Q: What does PET-MAD-S 1.6 (machine-learned potential) give for CsSrH2F (space group P4/mmm)?
A: The lowest optical-branch frequency at the BZ center (negative for an imaginary mode) is 43.16 cm⁻¹.

Q: What does hybrid DFT (HSE06) give for Ga4Al3PAs6 (space group R3m) (under uniaxial strain of +3% in the [0001] direction, other dimensions fixed)?
A: The avg. NN distance r_NN is 2.459 Å, the minimum first-shell coordination distance d_min of Ga is 2.422 Å and the maximum first-shell bond length around gallium is 2.514 Å.

Task: estimate the r²SCAN+D3(BJ) result for MgAcGeBr (space group R-3m) (remark: without LO-TO splitting).
Answer: maximum zone-center phonon frequency (no LO-TO splitting) 281 cm⁻¹

Task: estimate the r²SCAN+D3(BJ) result for ScAs3Te6 (space group R3m).
Answer: reciprocal of the direction-averaged inverse hole effective mass 0.291 m_0

Task: estimate the EV93 result for Cs2Sn2Br3Cl2I (space group Amm2).
Answer: reciprocal of the direction-averaged inverse hole effective mass 0.152 m_0

Task: estimate the MACE-MPA-0 (machine-learned potential) result for TiPdNiIn (space group F-43m).
Answer: lowest optical-branch frequency at the BZ center (negative for an imaginary mode) 100.2 cm⁻¹

Q: What does r²SCAN+rVV10 give for SnCdSe2 (space group Pmmn) (fixed SnZnSe2 cell)?
A: The calculated VBM–CBM gap is 0.00 eV.

Task: estimate the r²SCAN+D3(BJ)-ATM result for Cs2Rb2OIBr (space group I4mm).
Answer: frequency of the highest optical mode at Γ in the computed cell 239.1 cm⁻¹ and E_mix (ref. Cs2Rb2OBr2 and Cs2Rb2OI2, both I4/mmm) 3.392 meV per atom

Q: What does PET-OMAD-S (machine-learned potential) give for Na4KH5 (space group R-3m)?
A: The bulk modulus B_0 is 19 GPa.

Task: estimate the DFT (r2SCAN) result for YCo2Si2 (space group I4/mmm) (fixed YAu2Si2 cell).
Answer: net magnetization 0.33 μB per atom

Q: What does DFT-PBEsol give for RbLiSe (space group P-6m2)?
A: The bulk modulus B_0 is 23 GPa.

Task: estimate the DFT-PBEsol result for BaPdZnGa (space group R3m).
Answer: density of states within about 0.2 eV of the Fermi energy 0.541 states/eV per atom, ⟨v_F⟩ 5.348 10⁵ m/s, Voigt–Reuss–Hill shear modulus 20.27 GPa, VRH-averaged elastic modulus E 54.17 GPa, C11 116.8 GPa and C12 58.44 GPa

Q: What does optB86b-vdW give for MgHg6Se6Te (space group R3m) (remark: doubtful: it includes the strain energy of another functional's geometry)?
A: The ΔH_f is -0.24 eV per atom.

Q: What does DFT (r2SCAN) give for CoCN2 (space group P63/mmc) (-3% biaxial strain in the (0001) plane)?
A: The mean atomic volume is 8.4 Å^3/atom.

Q: What does PET-OMat-S (machine-learned potential) give for Ba2HgP2 (space group I4/mmm)?
A: The bulk modulus B_0 is 28 GPa.

Q: What does hybrid DFT (HSE06) give for rock-salt tin monotelluride?
A: The calculated VBM–CBM gap is 0.28 eV.
In experiments on it, the band gap is 0.18 eV.

Q: What does DFT (r2SCAN) give for Mg2CdZn2Se5 (space group Imm2)?
A: The conduction-band effective mass is 0.16 m_0.

Task: estimate the DFT-PBEsol result for CaF2-type platinum dialuminide (under uniaxial strain of +2.4% in the [111] direction, other dimensions fixed) (remark: without LO-TO splitting).
Answer: maximum zone-center phonon frequency (no LO-TO splitting) 286 cm⁻¹

Task: estimate the DFT (r2SCAN) result for LaZnGe2Si (space group I4mm).
Answer: crystallographic density D_x 6.205 g/cc, avg. NN distance r_NN 2.652 Å, a 4.695 Å, unit cell dimension c 9.169 Å and average of the 4 shortest interatomic distances from the Ge site 2.583 Å

Task: estimate the DFT-PBEsol result for Ti4InAl (space group P-6m2).
Answer: bulk modulus B_0 119 GPa

Task: estimate the hybrid DFT (HSE06) result for Ta3MoAs4 (space group C2).
Answer: calculated VBM–CBM gap 0.00 eV

Q: What does hybrid DFT (HSE06) give for AlB5N6 (space group P3m1) (at p = 10 GPa)?
A: The calculated lowest direct bandgap is 6.365 eV.

Q: What does MACE-MPA-0+D3(BJ) (machine-learned potential) give for Sr2InO3Cl (space group P4/nmm) (remark: without LO-TO splitting)?
A: The maximum zone-center phonon frequency (no LO-TO splitting) is 613 cm⁻¹.

Task: estimate the DFT-PBEsol result for chalcopyrite CuGaS2 (space group I-42d) (-0.75% biaxial strain in the (001) plane).
Answer: mean atomic volume 18.2 Å^3/atom
In experiments on unstrained CuGaS2 (I-42d), the volume is 18.75 Å³/atom (diffraction).

Q: What does hybrid DFT (HSE06) give for BaAg2Sn (space group R-3m)?
A: The density of states within about 0.2 eV of the Fermi energy is 0.231 states/eV per atom and the ⟨v_F⟩ is 8.484 10⁵ m/s.

Task: estimate the DFT (LDA) result for TiTeSe2S2 (space group P-1) ((100)-plane biaxial strain: +3.6%, cell clamped out of plane).
Answer: calculated lowest direct bandgap 0.194 eV

Q: What does LAK give for zinc silicon diphosphide (space group P-4m2)?
A: The ΔH_f is -0.38 eV per atom.
When ZnSiP2 (I-42d) is measured, the formation enthalpy is -123.9 kJ/mol.

Task: estimate the SCAN result for white tin (elemental tin) ([001] axis strained uniaxially by -1%).
Answer: mean atomic volume 27.3 Å^3/atom
When unstrained Sn (I41/amd) is measured, the volume is 27.06 Å³/atom (298 K, diffraction).

Task: estimate the DFT (LDA) result for Ta7In (space group Fm-3m) (remark: doubtful: the average over energy may be far from the value at the Fermi level itself, and can even change the other way).
Answer: density of states within about 0.2 eV of the Fermi energy 1.189 states/eV per atom

Q: What does DFT-PBEsol give for BaAlGaO4 (space group Cc)?
A: The static dielectric constant κ is 12.3.

Q: What does optB86b-vdW give for Cs2Ag3H5 (space group C2/m)?
A: The mean atomic volume is 18.6 Å^3/atom.

Q: What does DFT (r2SCAN) give for Co3PdSi4 (space group R3)?
A: The crystallographic density D_x is 7.220 g/cc, the avg. NN distance r_NN is 2.328 Å, the a is 6.323 Å, the unit cell dimension c is 7.882 Å and the average of the 13 shortest interatomic distances from the Pd site is 2.598 Å.